First-principles data

monoclinic LiBaPO4 (lithium barium phosphate) in Cc, point defect Si(P), 1-in-6 replacement; DD-RSH-CAM (remark: doubtful); theoretical widest gap near the Fermi level 5.252 eV
orthorhombic Cl9Nb2S4Tl5 in Immm; hybrid DFT (HSE06); theoretical widest gap near the Fermi level 2.693 eV; theoretical gap between filled and empty levels 2.693 eV
tetragonal AlFeLa2O6 in I4/m, neutral point defect V(Fe), 40-atom host supercell; DFT (PBEsol) (remark: not the ground state); theoretical widest gap near the Fermi level 0.706 eV; theoretical gap between filled and empty levels 0.000 eV
orthorhombic Mg2O7SrTi2 in Imm2; DD-r2SCANH; theoretical widest gap near the Fermi level 4.552 eV; theoretical gap between filled and empty levels 4.552 eV
tetragonal K2Li2SeTe in P4mm, neutral point defect Te(Se), 48-atom host supercell; r2SCAN+D4+SOC; theoretical widest gap near the Fermi level 2.828 eV; theoretical gap between filled and empty levels 2.828 eV
FeSi2 in Cmce, Cl substituting for Fe (site 2 of 2), 1 in 16; DD-r2SCANH; theoretical widest gap near the Fermi level 0.278 eV; theoretical gap between filled and empty levels 0.278 eV; net spin moment of the cell 1 μB; largest spin moment on one atom 0.614 μB [experiment: undoped FeSi2 (β, Cmce): band gap = 0.86 eV (quasidirect)]
trigonal BaMgNa2O8P2 in P-3; hybrid DFT (HSE06); theoretical widest gap near the Fermi level 7.027 eV; theoretical gap between filled and empty levels 7.027 eV
rhombohedral Mg4SeTe3 in R3m; PBE0-1/3; theoretical widest gap near the Fermi level 3.980 eV; theoretical gap between filled and empty levels 3.980 eV
triclinic K2MoO3S in P-1; OFR2; theoretical widest gap near the Fermi level 3.135 eV; theoretical gap between filled and empty levels 3.135 eV
orthorhombic Ge3Si in Pmmn, point defect Sn(Si), 12.5% Sn doping; hybrid DFT (HSE06); theoretical widest gap near the Fermi level 0.763 eV; theoretical gap between filled and empty levels 0.763 eV
tetragonal CdCs2MgP2 in P-4m2, neutral point defect V(P), 24-atom host supercell; DD-r2SCANH (remark: doubtful: the run may have ended in a false, metastable or unconverged electronic or spin state); theoretical widest gap near the Fermi level 0.855 eV; net spin moment of the cell 0.000 μB; largest spin moment on one atom 0.000 μB
rhombohedral GdKS2 in R-3m, neutral point defect V(Gd), 28-atom host supercell; DFT (r2SCAN) (remark: doubtful: the run may have ended in a false, metastable or unconverged electronic or spin state); theoretical widest gap near the Fermi level 2.593 eV [experiment: GdKS2 (R-3m): band gap = 3.76 eV (doped, band edge in photoluminescence excitation)]